First-principles data

Within DFT (PBEsol), a neutral vacancy on the Al sublattice (V(Al)) (site 3 of 3) in Ga3Al3PSb5 (#25) (24-atom supercell, elemental reference states) (remark: doubtful) is found to have a formation energy E_f of 2.11 eV. Within DFT (r2SCAN), the neutral N self-interstitial (N(i)) in Hf3N2O3 (#36) (32-atom supercell) is found to have a total spin moment m_s of the cell of 1 μB and a maximum spin magnetic moment on a single atom of 0.229 μB. A (111) slab of L12 TaRh3 (film thickness 13.3 Å) was studied in r2SCAN+SOC, where its DOS near E_F (about ±0.2 eV) equals 0.756 states/eV per atom. Within hybrid DFT (HSE06), a (001) slab of CoNi2Al2 (thickness ≈ 7 Å, indices referred to the ordered cell, Cu substituted for the outermost Ni) is found to have a work function of 4.64 eV. Hf3ZrAu4In2 (Amm2) was studied in MACE-MPA-0 (machine-learned potential), where its heat of formation equals -0.46 eV atom⁻¹. Within DFT (r2SCAN), In6TeSe3S4 (#1) is found to have a heat of formation of -0.63 eV atom⁻¹. MgGaAs (#5) was studied in hybrid DFT (HSE06), where its theoretical minimum direct band gap equals 0.741 eV. Within MS-B86bl, a (010) slab of Ti2TaAl3 (#65) (film thickness 17.8 Å) is found to have a work function of 3.83 eV. A (11-20) slab of Rb2MnHgCl6 (#148) (film thickness 10.9 Å) was studied in MACE-MPA-0 (machine-learned potential) (remark: not the ground state), where its specific surface energy equals 0.06 J/m^2. Within DFT (r2SCAN), neutral H at an interstitial site (H(i)) in Au5Ag (#38) (Ag-rich limit, 36-atom supercell) is found to have a formation energy E_f of 0.82 eV. chalcopyrite ZnSnSb2 was studied in PET-MAD-S 1.6 (machine-learned potential), where its heat of formation equals -0.12 eV atom⁻¹. Within DFT (r2SCAN), Ga8As5Sb3 (Pmm2) is found to have a lattice constant a of 4.138 Å, a b of 8.279 Å and a length of lattice vector c of 11.65 Å. Within DFT (PBEsol), Au on the Pd site (Au(Pd)) in SrCa2Pd2 (#127) (substitution level 1/12) is found to have a DOS near E_F (about ±0.4 eV) of 0.447 states/eV per atom. A (010) slab of MoPt2-type WPt2 (film thickness 7.9 Å) was studied in DFT (LDA), where its work function equals 5.50 eV. Within DFT (r2SCAN), Pb substituting for Sn in Sn2Ge3Si3 (Amm2) (1 in 8) is found to have a lattice constant a of 4.122 Å, a b of 8.201 Å, a length of lattice vector c of 11.69 Å, a mean dopant-site bond length (CN = 4) of 2.633 Å and a change in cell volume per atom of 0.558 %. Cl on the S site (Cl(S)) (site 4 of 4) in PbZnS2 (#156) (substitution level 1/16) was studied in PET-OMat-S (machine-learned potential) (remark: doubtful: it includes the strain energy of another functional's geometry), where its substitution energy equals -0.28 eV. Ge on the Ga site (Ge(Ga)) (site 1 of 3) in Ga3AlP2Sb2 (#160) (substitution level 1/12) was studied in SOGGA, where its DOS near E_F (about ±0.4 eV) equals 0.115 states/eV per atom. Within HISS, neutral B at an interstitial site (B(i)) in MgAu2Sn (#123) (32-atom supercell) is found to have a DOS near E_F (about ±0.4 eV) of 0.259 states/eV per atom. Hf2RuRh (#225) was studied in DFT (PBEsol), where its theoretical E_g equals 0.00 eV. Co3Pt (I4/mmm) was studied in DFT (PBEsol), where its single-crystal elastic constant C13 equals 199.4 GPa, its single-crystal elastic constant C33 equals 344.8 GPa, its single-crystal elastic constant C44 equals 157.5 GPa, its maximum spin magnetic moment on a single atom equals 1.770 μB, its ν (Hill average) equals 0.301 and its polycrystalline P-wave velocity equals 5.459 km/s. Within DFT (PBEsol), Co7Pt6 (#166) is found to have a theoretical E_g of 0.00 eV. A (100) slab of CsCaMnCl6 (#5) (film thickness 3.5 Å) was studied in DFT (PBEsol), where its E_vac − E_CBM equals 5.44 eV. Pd on the Rh site (Pd(Rh)) in full-Heusler LiRhGa2 (substitution level 1/8) was studied in DFT (LDA), where its substitution energy equals 0.05 eV. Pb on the Ti site (Pb(Ti)) in orthorhombic CaTiO3 (#62) (substitution level 1/8) was studied in MGGAC, where its theoretical widest gap in the density of states around E_F equals 3.236 eV and its theoretical E_LUMO − E_HOMO equals 3.236 eV. Measurements on undoped CaTiO3 (Pnma) find a band gap of 3.51 eV (powder, 295 K, UV-vis). A (010) slab of Fe2CoPt3 (~11 Å thick ({110} of the parent tetragonal lattice)) was studied in DFT (PBEsol), where its DOS near E_F (about ±0.2 eV) equals 0.944 states/eV per atom, its spin polarization near the Fermi level equals -55.50 % and its maximum spin magnetic moment on a single atom equals 3.122 μB. The (100) surface of PtGeS (Pca21) (5.9 Å film) was studied in N12-SX, where its theoretical minimum direct band gap equals 2.177 eV. S on the N site (S(N)) (next to 6 Y) in YScN2 (#164) (substitution level 1/24) was studied in DFT (PBEsol), where its theoretical E_LUMO − E_HOMO equals 0.000 eV. Cu2HgGeTe2S2 (#42) was studied in PET-OMat-S (machine-learned potential), where its isotropic aggregate V_S equals 1.820 km/s and its elastic Debye temperature θ_D equals 208.1 K. MnFe3Co2 (#65) was studied in hybrid DFT (HSE06) (remark: doubtful: it includes the strain energy of another functional's geometry), where its heat of formation equals -0.15 eV atom⁻¹. Within DFT (PBEsol), a (010) slab of double perovskite LiLa2SbO6 (film thickness 11.5 Å) is found to have an E_vac − E_CBM of 3.42 eV. Hg substituting for Al (site 4 of 4) in Ag5Cu2Al7 (P-6m2) (3.57% Hg) was studied in hybrid DFT (HSE06) (remark: doubtful: differences from other cells or methods may come from unequal k-meshes, smearings or other settings), where its DOS near E_F (about ±0.4 eV) equals 0.196 states/eV per atom. A (11-20) slab of Ba2MgAu6Al (#166) (film thickness 10.3 Å) was studied in PET-OMat-S (machine-learned potential), where its specific surface energy equals 0.57 J/m^2.